Compound; Space group; System; Functional; Result; measured
Ag2LiCl2Br; #156; biaxial ε_∥ = +1.5%, (0001) plane; DFT (PBE); calculated smallest direct gap 1.822 eV; -
MgCd4Se3Te2; #160; -; PBE+D4; mean electron effective mass 0.08 m_e; -
W2C; P-31m; -; rSCAN; density of states within about 0.2 eV of the Fermi level 0.545 states/eV per atom; -
Hf2TiCN2; #107; biaxial ε_∥ = +0.5%, (001) plane; DFT (PBEsol); volume 11.1 Å³/atom; -
TaWMo; #42; biaxial ε_∥ = -1.5%, (001) plane; MACE-MPA-0 (machine-learned potential); "energy relative to the unstrained cell 11.39 meV/atom; mean in-plane stress, positive in tension -7.461 GPa"; -
Ga8P3As2Sb3; P3m1; -; PET-MAD-S 1.6 (machine-learned potential); lowest optical phonon at the zone centre (negative if imaginary) 27.75 cm⁻¹; -
IrPtSi2; #26; at the lattice parameters of IrNiSi2; DFT (PBE); density of states within about 0.2 eV of the Fermi level 0.195 states/eV per atom; -
LaRu3Si2; P6/mmm; -1.2% biaxial strain in the (0001) plane; DFT (PBEsol); volume 16.1 Å³/atom; unstrained LaRu3Si2 (P63/m): volume = 16.55 Å³/atom (diffraction)
Ga4TeSe3; #156; +1% uniaxial deformation along [0001], cell otherwise fixed; PBE+D3(BJ); "mean distance to the nearest neighbour 2.489 Å; shortest distance from Ga to its first shell of neighbours 2.440 Å; longest distance from Ga to its first shell of neighbours 2.622 Å"; -
La2Au4CdGe; #166; (10-10) in-plane biaxial strain of +2.4%, no out-of-plane cell relaxation; DFT (PBEsol); "mean distance to the nearest neighbour 2.926 Å; shortest distance from Au to its first shell of neighbours 2.862 Å; longest distance from Au to its first shell of neighbours 3.679 Å"; -
wurtzite LiBr; #186; uniaxial strain ∥ [1-100]: -4.5%; DFT (PBEsol); "lattice constant a 4.025 Å; lattice constant c 6.677 Å; density 2.978 g/cm³; mean distance to the nearest neighbour 2.498 Å; shortest distance from Li to its first shell of neighbours 2.498 Å; longest distance from Li to its first shell of neighbours 2.516 Å"; unstrained LiBr (phase not stated): density = 3.464 g/cm³ (298 K, cubic)
Cd4S2SeTe; Cm; -2% biaxial strain in the (001) plane; Stillinger-Weber (force field); volume 26.9 Å³/atom; -